First-principles data

Calculations on SO3 (sulfur trioxide) (space group P6_322) with PBEsol yield a theoretical band gap of 0.00 eV.

Calculations on Ca3Sc2O6 (space group I4/mmm) (on the lattice of Ca3Ga2O6) with DD-PBE0 yield a theoretical band gap of 5.11 eV.

With HISS, we obtain for stannite HgCu2GeS4 (-3% equibiaxial strain in (110)) a theoretical band gap of 1.56 eV. When unstrained HgCu2GeS4 (high-temperature orthorhombic, Pmn21) is measured, the band gap is 1.6 eV.

With N12-SX, we obtain for Lu2S3 (lutetium sulfide) (space group R-3m) a theoretical band gap of 2.97 eV. Experiment gives Lu2S3 (corundum, R-3c) a band gap of 3.18 eV.

With HSE06, we obtain for SnBaLi2O4 (space group I-42m) a theoretical band gap of 4.42 eV.

With r2SCAN, we obtain for Pd5Co3 (space group P4/mmm) (+3% biaxial strain parallel to (001), zero out-of-plane strain) a theoretical band gap of 0.00 eV.

With PBEsol, we obtain for AlRbP (space group C2/m) (+1.6% [010] uniaxial strain, lateral dimensions fixed) a theoretical band gap of 0.57 eV.

With HSE12s, we obtain for Co3AgAl4 (space group P4/mmm) (at 3 GPa) a theoretical band gap of 0.00 eV.

Calculations on Co4MoNb5 (space group P4/mmm) with r2SCAN yield a theoretical band gap of 0.00 eV.

Calculations on BaAl2Ga2O7 (space group P63/m) (at 1.5 GPa) with PBEsol yield a theoretical band gap of 4.08 eV.

With r²SCAN+D3(BJ), we obtain for orpiment (arsenic trisulfide) a theoretical band gap of 2.12 eV. Experiment gives it a band gap of 2.5 eV (monoclinic).

With r2SCAN, we obtain for ScAgV2O7 (space group C2) (-0.8% uniaxial strain along [100]) a theoretical band gap of 2.00 eV.

Calculations on Cd6S2SeTe3 (space group P3m1) with AM05 (remark: doubtful: the gap is so narrow that the bands may be crossed or inverted) yield a theoretical band gap of 0.08 eV.

With HSE06, we obtain for In4SrBaO8 (space group P1) a theoretical band gap of 2.71 eV.

With PBEsol, we obtain for Ti3Ni4Ge4 (space group Immm) (-0.5% biaxial strain in the (001) plane) a theoretical band gap of 0.00 eV.

Calculations on FeAl (iron monoaluminide) (space group Pm-3m) (uniaxial strain ∥ [110]: -2%) with PBEsol+DMFT yield a theoretical band gap of 0.00 eV. Experiment gives unstrained FeAl (Pm-3m) a band gap of 0 eV (metallic, no gap).

Calculations on Al2Cu (space group P-3m1) with MS1 yield a theoretical band gap of 0.00 eV. In experiments on Al2Cu (Al2Cu type, I4/mcm), the band gap is 0 eV (a metal, no gap).

Calculations on PbSnTeSe (space group Pmm2) (-1.5% uniaxial strain along [100]) with SCAN (remark: doubtful: the gap is so narrow that the bands may be crossed or inverted) yield a theoretical band gap of 0.08 eV.

Calculations on AgTi (space group Imma) with HSE06 yield a theoretical band gap of 0.00 eV.

Calculations on ZnCdBeSe3 (space group Imm2) (uniaxial strain ∥ [010]: -1.2%) with LDA yield a theoretical band gap of 1.35 eV.

With HSE06, we obtain for NbCs3O2S2 (space group Imm2) a theoretical band gap of 4.03 eV.

Calculations on Zn2Hg2MgTe5 (space group R3m) (R3m configuration, 29% heteroatomic pairs) with HSE06 yield a theoretical band gap of 0.88 eV.

Calculations on HgPbSeTe (space group P4mm) with WC yield a theoretical band gap of 0.00 eV.

Calculations on Sr5PbS6 (space group P-31m) with HSE06 yield a theoretical band gap of 3.24 eV.